| Compound | Space group | System | Functional | Remark | Result | expt. |
|---|---|---|---|---|---|---|
| CoCs2ClF5 | I4mm, #107 | - | GGA-PBEsol | - | magnetic moment per atom 0.11 μB per atom | - |
| InZn2N | R-3m, #166 | - | r²SCAN | - | intrinsic resistivity at 300 K 40.3 uOhm cm | - |
| WCo4Al3 | I4/mmm | - | r²SCAN | without LO-TO splitting | ω_max(Γ) 391 cm-1 | - |
| MnP-type palladium monosilicide | Pnma, #62 | (001) biaxial strain, ε = -3% | GGA-PBEsol | - | lowest zone-centre optic mode frequency (negative when imaginary) 105.5 cm-1 | - |
| RhBa2 | Fm-3m, #225 | - | optPBE-vdW | without LO-TO splitting | ω_max(Γ) 88 cm-1 | - |
| ZrTi2Mg2 | I4/mmm, #139 | - | r²SCAN | without LO-TO splitting | ω_max(Γ) 267 cm-1 | - |
| CdAgZr2 | P4/mmm, #123 | - | AM05 | without LO-TO splitting | ω_max(Γ) 186 cm-1 | - |
| zinc-blende GaSb | F-43m | - | AFQMC | - | energy of cohesion 3.122 eV per atom | cohesive energy 2.96 eV per atom (heats of formation) |
| YTaO4 | I41/amd | - | GGA-PBEsol | - | formation energy from the elements -3.22 eV per atom | YTaO4 (M' monoclinic, P2/c): formation enthalpy -2067 kJ/mol (powder, 298 K, oxide melt solution calorimetry with literature oxide enthalpies) |
| CuPdCa | Imma, #74 | - | HSE | - | cell volume per atom 18.3 A^3/atom | - |
| MgZrIrTl | F-43m | - | PET-MAD-S 1.6 (machine-learned potential) | - | formation energy from the elements -0.23 eV per atom | - |
| Au2Na2Se3S | Amm2, #38 | - | HSE | - | calculated E_gap 1.39 eV | - |
| ilmenite-type cadmium metastannate | - | (10-10) biaxial strain, ε = +2.4% | r²SCAN | - | unit-cell parameter c 15.38 Å; density 6.943 g/cm3; nearest-neighbor distance averaged over all atoms 2.095 Å; distance from cadmium to the closest atom in its first coordination shell 2.232 Å; longest Cd–neighbour distance in the first coordination sphere 2.546 Å; out-of-plane strain normal to (10-10) -2.074 % | unstrained CdSnO3 (ilmenite, R-3): a = 5.454, c = 14.968 Å; unstrained CdSnO3 (perovskite type, Pnma): density 7.615 g/cm³ (X-ray cell volume) |
| seleninyl fluoride | Pca21, #29 | at 8 GPa | r2SCAN0 | - | calculated E_gap 5.82 eV | - |
| Sb2OSSe | C2/m | - | r2SCAN+D3(BJ) | - | formation energy from the elements -0.70 eV per atom | - |
| tantalum diarsenide | P6422, #181 | - | OFR2 | - | cell volume per atom 16.6 A^3/atom | - |
| Y2ScAu3O6 | C2/m | - | MACE-MPA-0 (machine-learned potential) | - | cell volume per atom 16.2 A^3/atom | - |
| Ti2VSi2 | P4/mbm | - | GGA-PBEsol | - | cell volume per atom 14.2 A^3/atom | - |
| Sc2GeSe | R-3m, #166 | - | r²SCAN | - | basal-plane resistivity scaling figure of merit (ρ_0λ) 45.24 10⁻¹⁶ Ω m²; ρ_0 × λ (∥ c) 52.19 10⁻¹⁶ Ω m² | - |
| AlInBAs3 | P3m1, #156 | - | GGA-PBEsol | - | lowest zone-centre optic mode frequency (negative when imaginary) 43.37 cm-1 | - |
| Pb2GeSn | R-3m, #166 | - | r²SCAN | - | unit-cell edge length a 4.628 Å; unit-cell parameter c 45.70 Å; density 7.118 g/cm3; nearest-neighbor distance averaged over all atoms 2.760 Å; average Ge nearest-neighbor distance 2.457 Å | - |
| 1T-SnSe2 | P-3m1 | - | r2SCAN+D3(BJ) | - | cell volume per atom 26.3 A^3/atom | volume 25.74 Å³/atom (diffraction) |
| InCu | P63/mmc, #194 | - | GGA-PBEsol | - | formation energy from the elements 0.04 eV per atom | - |
| AlGa5P4As2 | P3m1, #156 | uniaxial strain ε = +2% along [11-20] | LDA | - | cell volume per atom 21.0 A^3/atom | - |
| ZrP2O6F2 | P-3m1, #164 | (0001) biaxial strain, ε = +2% | rVV10 | - | calculated E_gap 3.84 eV | - |
| Al2Sr2Si2PN5 | P1, #1 | - | DSH | - | calculated lowest direct band-gap energy E_dir 4.322 eV | - |
| BiFeV | P63/mmc, #194 | - | OFR2 | - | density of electronic states g(E) within roughly 0.2 eV on either side of the Fermi level 1.284 states/eV per atom | - |
| Mn3CrMo2 | R-3m, #166 | +1% equibiaxial strain in (0001), other strain components zero | MACE-MPA-0 (machine-learned potential) | - | lowest zone-centre optic mode frequency (negative when imaginary) 47.28 cm-1 | - |
| ZnCs2H4 | I4/mmm, #139 | - | r²SCAN | - | formation energy from the elements -0.17 eV per atom | - |
| ZnMgSe2 | Cm, #8 | - | WC | - | electron band mass 0.14 mₑ | - |
| BiSr2Br2 | I4/mmm, #139 | - | GAM | - | lowest zone-centre optic mode frequency (negative when imaginary) 34.58 cm-1 | - |
| Rb3FrTeSe | I212121, #24 | - | HSE | - | cell volume per atom 50.5 A^3/atom | - |